At the DFT-PBE level, B<sub>3</sub>N<sub>2</sub>Sb [I-4m2, No. 119] shows an average volume per atom of 10.0 Å³/atom.

According to PET-OMAD-S (machine-learned potential), antifluorite dipotassium selenide has an average volume per atom of 36.8 Å³/atom. Measurements on K2Se (Fm-3m) find a volume of 37.69 Å³/atom (diffraction).